Simulation summary

When Hg3S2Se [No. 36] is calculated with r2SCAN meta-GGA (remark: without LO-TO splitting), the highest phonon wavenumber at q = 0 (without LO–TO splitting) is 271 1/cm.
We ran r2SCAN meta-GGA on Cu2InGaSe2S2 [No. 42] (-1.5% [010] uniaxial strain) (remark: without LO-TO splitting) and found that its highest phonon wavenumber at q = 0 (without LO–TO splitting) is 330 1/cm.
We ran PET-OMat-S (machine-learned potential) on MnMo4 [No. 166] (remark: not the ground state; without LO-TO splitting) and found that its highest phonon wavenumber at q = 0 (without LO–TO splitting) is 228 1/cm.
We ran DFT (PBEsol) on LaLu3Se4F4 [No. 44] (lattice fixed to that of LaLu3S4F4) (remark: without LO-TO splitting) and found that its highest phonon wavenumber at q = 0 (without LO–TO splitting) is 414 1/cm.
When 10H-zinc sulphide [No. 186] (-2.4% (0001) biaxial strain) is calculated with r²SCAN+D3(BJ)-ATM (remark: without LO-TO splitting), the highest phonon wavenumber at q = 0 (without LO–TO splitting) is 359 1/cm. When unstrained ZnS (F-43m) is measured, the highest zone-centre phonon is 277 cm⁻¹ (Raman scattering at room temperature).
When GeSiO4 [Cmmm] (+3% shear strain between [001] and [100]) is calculated with DFT (PBEsol) (remark: without LO-TO splitting), the highest phonon wavenumber at q = 0 (without LO–TO splitting) is 873 1/cm.
When Ga4P3Sb [No. 38] (lattice fixed to that of In4P3Sb) is calculated with DFT (PBEsol) (remark: without LO-TO splitting), the highest phonon wavenumber at q = 0 (without LO–TO splitting) is 271 1/cm.
We ran PET-OMAD-S (machine-learned potential) on 2H-zinc(II) selenide (at 2 GPa) (remark: without LO-TO splitting) and found that its highest phonon wavenumber at q = 0 (without LO–TO splitting) is 224 1/cm. In experiments on ZnSe (zincblende, F-43m) at ambient pressure, the highest zone-centre phonon is 207 cm⁻¹ (Raman scattering).
We ran BEEF-vdW on In4GaAsSb4 [No. 44] (at 6 GPa) (remark: without LO-TO splitting) and found that its highest phonon wavenumber at q = 0 (without LO–TO splitting) is 222 1/cm.
We ran HSE06 hybrid DFT on Sr3CuAg2As3 [No. 155] (at 2 GPa) (remark: without LO-TO splitting) and found that its highest phonon wavenumber at q = 0 (without LO–TO splitting) is 225 1/cm.
When iodyl fluoride (IO2F) [No. 9] is calculated with HSE06+D3(BJ) (remark: doubtful: it relaxed to a cell whose proportions differ from the given one's by over 8%; without LO-TO splitting), the highest phonon wavenumber at q = 0 (without LO–TO splitting) is 921 1/cm.
We ran PET-OMAD-S+D3(BJ) (machine-learned potential) on Cs2SnCl2I2 [No. 139] (+1.6% biaxial strain parallel to (100), zero out-of-plane strain) (remark: without LO-TO splitting) and found that its highest phonon wavenumber at q = 0 (without LO–TO splitting) is 111 1/cm.
When barium hexafluorostannate (BaSnF6) [No. 225] (-1.6% (001) biaxial strain) is calculated with PBEsol+D3 (remark: without LO-TO splitting), the highest phonon wavenumber at q = 0 (without LO–TO splitting) is 599 1/cm.
We ran HISS on niobium monoselenide (NbSe) [No. 194] (lattice fixed to that of NbS) (remark: without LO-TO splitting) and found that its highest phonon wavenumber at q = 0 (without LO–TO splitting) is 313 1/cm.
We ran DFT (PBEsol) on HgO2 [Pa-3] (at 10 GPa) (remark: without LO-TO splitting) and found that its highest phonon wavenumber at q = 0 (without LO–TO splitting) is 829 1/cm.
When TaNb7 [No. 123] is calculated with HSE06 hybrid DFT (remark: without LO-TO splitting), the highest phonon wavenumber at q = 0 (without LO–TO splitting) is 212 1/cm.
We ran HSE06 hybrid DFT on CuZnGe [F-43m] (remark: without LO-TO splitting) and found that its highest phonon wavenumber at q = 0 (without LO–TO splitting) is 201 1/cm.
When NiSn [No. 194] (lattice fixed to that of IrSn) is calculated with r2SCAN meta-GGA (remark: without LO-TO splitting), the highest phonon wavenumber at q = 0 (without LO–TO splitting) is 161 1/cm.
We ran r2SCAN meta-GGA on MgCu2S2 [P-3m1] (remark: without LO-TO splitting) and found that its highest phonon wavenumber at q = 0 (without LO–TO splitting) is 316 1/cm.
When B5P3Sb2 [No. 160] (+2% (0001) biaxial strain) is calculated with DFT (PBEsol) (remark: without LO-TO splitting), the highest phonon wavenumber at q = 0 (without LO–TO splitting) is 778 1/cm.
When AlSc4Zr [No. 123] is calculated with MACE-MPA-0 (machine-learned potential) (remark: without LO-TO splitting), the highest phonon wavenumber at q = 0 (without LO–TO splitting) is 253 1/cm.
We ran HSEsol+SOC on MgHgBeS3 [Imm2] (-1.5% biaxial strain in the (001) plane) (remark: without LO-TO splitting) and found that its highest phonon wavenumber at q = 0 (without LO–TO splitting) is 560 1/cm.
We ran DFT (PBEsol) on CsI2 [C2/m] (remark: without LO-TO splitting) and found that its highest phonon wavenumber at q = 0 (without LO–TO splitting) is 160 1/cm.
We ran DFT (PBEsol) on PdNiAuIn [No. 47] (-3% biaxial strain parallel to (001), zero out-of-plane strain) (remark: without LO-TO splitting) and found that its highest phonon wavenumber at q = 0 (without LO–TO splitting) is 239 1/cm.